Computed values

Measurements on unstrained ZnV2O6 (C2/m) find a highest zone-centre phonon of 914 cm⁻¹ (powder, Raman). ZnV<sub>2</sub>O<sub>6</sub> (space group Amm2, No. 38) (+2% biaxial strain in the (001) plane) was studied in DFT (PBEsol) (remark: without LO-TO splitting), where its highest zone-center phonon equals 1064 cm-1. AgHS (space group Aem2, No. 39) (+0.75% biaxial strain in the (100) plane) was studied in HSE06+D3 (remark: without LO-TO splitting), where its highest zone-center phonon equals 2571 cm-1. Within SevenNet-l3i5 (machine-learned potential), BaZrPb<sub>2</sub>O<sub>6</sub> (space group P4mm, No. 99) (remark: doubtful: it relaxed to a cell whose proportions differ from the given one's by over 8%; without LO-TO splitting) is found to have a highest zone-center phonon of 668 cm-1. ScPt<sub>2</sub> (space group I4/mmm, No. 139) was studied in PET-OMat-S (machine-learned potential) (remark: without LO-TO splitting), where its highest zone-center phonon equals 199 cm-1.